According to PBEsol with the coupling to phonons, MgNbB$_{4}$ (space group P6/mmm) has a Sommerfeld coefficient γ of 7.08 mJ/(mol K²).
At the ensemble Monte Carlo (on r2SCAN's valleys corrected by HSE06) level, Ag$_{2}$MgSnS$_{4}$ (space group I-42m) (bands: hse06, direction: fastest, kelvin: 300, field: 100, length: 50) shows a mean velocity of electrons over their first 50 nm at 100 kV/cm of 2.05 10⁷ cm/s and an electron mobility along the field by Monte Carlo of 530 cm²/(V s).
At the r2SCAN+rVV10 level, Sr$_{2}$CaP$_{2}$ (space group Cmc2$_{1}$) shows a lattice thermal conductivity along a at 300 K by the Boltzmann equation in r2SCAN of 2.36 W/(m K), a lattice thermal conductivity along b at 300 K by the Boltzmann equation in r2SCAN of 1.76 W/(m K), a lattice thermal conductivity along c at 300 K by the Boltzmann equation in r2SCAN of 1.80 W/(m K), a free path beyond which half of the heat is carried at 300 K by the Boltzmann equation in r2SCAN of 41.0 nm, a mean lattice thermal conductivity with one isotope of each element at 300 K by the Boltzmann equation in r2SCAN of 1.98 W/(m K) and a share of the heat-carrying phonons' scattering that is by four-phonon collisions at 300 K by the Boltzmann equation in r2SCAN of 4.8 %.
At the r2SCAN+rVV10 level, TmTh$_{2}$Pt$_{2}$AgSn$_{3}$ (space group Imm2) shows a bulk modulus of 106 GPa.
According to r2SCAN, the (110) surface plane of InAl$_{3}$P$_{4}$ (space group Pmn2$_{1}$) has a surface energy of 0.87 J/m².
At the r2SCAN+U level, PbCu$_{2}$WO$_{6}$ (space group Pbca) shows a density of 7.24 g/cm³ and an energy above competing phases of 78 meV/atom.
At the r2SCAN+rVV10 level, GaSe (gallium selenide) (space group C2/m) shows a volume of 24.7 Å³ per atom. Experiment gives GaSe (P63/mmc) a volume of 24.24 Å³/atom (diffraction).
At the r2SCAN level, MgAl2SiN4 (space group I-42m) shows a calculated least direct gap of 4.04 eV.
At the r2SCAN level, VBe$_{2}$C$_{2}$ (space group P6$_{3}$/mmc) shows a formation energy of -0.31 eV per atom.
At the an independent-particle absorption spectrum (r2SCAN, shifted to HSE06's gap) level, Rb$_{3}$MgTiBr$_{9}$ (space group P-31m) shows a calculated height of the onset of absorption above the band gap of 0.11 eV, a birefringence at 589 nm of 0.014 and a refractive index at 589 nm of 2.02.
At the r2SCAN level, AlNbO3 (space group C2/m) shows a formation energy of -2.89 eV per atom.
At the r2SCAN, from the optical spectrum level, Ta$_{2}$Zn$_{3}$Al$_{14}$Ge (space group R-3m) shows a plasma energy of the free electrons of 4.47 eV.
At the r2SCAN level, the (100) surface plane of FeSbTe (space group P2$_{1}$/c) shows a surface energy of 0.46 J/m².
At the HSE06+D3 level, GaS (gallium(II) sulfide) (space group R3m) shows a calculated least direct gap of 2.71 eV, a density of 4.06 g/cm³ and an energy above competing phases of -86 meV/atom. Measurements on GaS (P63/mmc) find a density of 3.86 g/cm³ (298 K). Measurements on GaS (hexagonal layered, P63/mmc) find a smallest direct gap of 3.1 eV.
According to Boltzmann equation in r2SCAN+U, Mg$_{4}$NiO$_{5}$ (space group R-3m) (temperature: 300) (remark: without scattering by spins) has a lattice thermal conductivity in its worst direction at 300 K by the Boltzmann equation in r2SCAN+U of 13.05 W/(m K) and a ratio of the best direction's lattice thermal conductivity to the worst's at 300 K by the Boltzmann equation in r2SCAN+U of 1.91.
According to r2SCAN+rVV10, the (11-20) surface of Mo5Ru (space group P-3m1) has a surface energy of 3.13 J/m².